Simulation summary

HfO2 (hafnia) (I41/amd, tetragonal), on the lattice of TiO2
functional: PBEsol
mean distance to the nearest neighbour: 1.923 Å
mean distance from the Hf site to its 6 nearest neighbours: 1.955 Å

Al5Co2MnNiPt (Pm, monoclinic)
functional: TPSS
net magnetic moment: 0.07 μB per atom

ZrSiO4 (zirconium silicate) (F-43m, cubic)
functional: PBE
formation energy: -2.96 eV per atom
experiment: ZrSiO4 (I41/amd): formation enthalpy -2024 kJ/mol (298 K, NIST-JANAF thermochemical tables)

KLaNbO6Zr (F-43m, cubic)
functional: LDA
density of states within about 0.2 eV of the Fermi level: 0.252 states/eV per atom

NiFe (R-3m)
functional: PBEsol
lattice constant a: 2.474 Å
lattice constant c: 12.20 Å
density: 8.820 g/cm³
mean distance to the nearest neighbour: 2.474 Å
experiment: NiFe (tetrataenite, P4/mmm): density 8.28 g/cm³

Au (Fm-3m)
functional: LDA+SOC
density of states within about 0.2 eV of the Fermi level: 0.311 states/eV per atom
mean Fermi velocity: 12.54 10⁵ m/s

BiCsO3 (Pm-3m, cubic)
functional: PBEsol
bulk modulus: 89 GPa

ZnFeSe2 (P-4m2)
functional: rev-vdW-DF2
remark: not the ground state
volume: 21.7 Å³ per atom

CsLiO4Te (I-4, tetragonal)
functional: LDA
formation energy: -1.71 eV per atom

CdPbSTe (R3m)
functional: LDA
remark: without LO-TO splitting
highest zone-center phonon frequency: 189 cm⁻¹

Hf2O8SiW (P3m1, trigonal)
functional: PBEsol
lattice constant a: 5.900 Å
lattice constant c: 10.14 Å
density: 3.787 g/cm³
mean distance to the nearest neighbour: 1.777 Å
shortest distance from W to its first shell of neighbours: 1.854 Å
longest distance from W to its first shell of neighbours: 1.875 Å

Pb2WTeO8 (I-4)
functional: PBE
remark: doubtful: it includes the strain energy of another functional's geometry
formation energy: -1.48 eV per atom

GePbSi4 (Imm2, orthorhombic)
functional: PBEsol
lowest optical phonon at the zone centre (negative if imaginary): 51.84 cm⁻¹

Co2ZrSi2 (I4/mmm), -1% biaxial strain in the (110) plane
functional: SevenNet-l3i5 (machine-learned potential)
energy relative to the unstrained cell: 2.695 meV/atom
mean in-plane stress, positive in tension: -3.213 GPa

tetragonal WSi2 (I4/mmm)
functional: PET-MAD-S 1.6 (machine-learned potential)
remark: without LO-TO splitting
highest zone-center phonon frequency: 450 cm⁻¹
experiment: WSi2 (I4/mmm): highest zone-centre phonon 450 cm⁻¹ (film, Raman scattering)

HfNb2TiO8 (Pm)
functional: SevenNet-0 (machine-learned potential)
bulk modulus: 199 GPa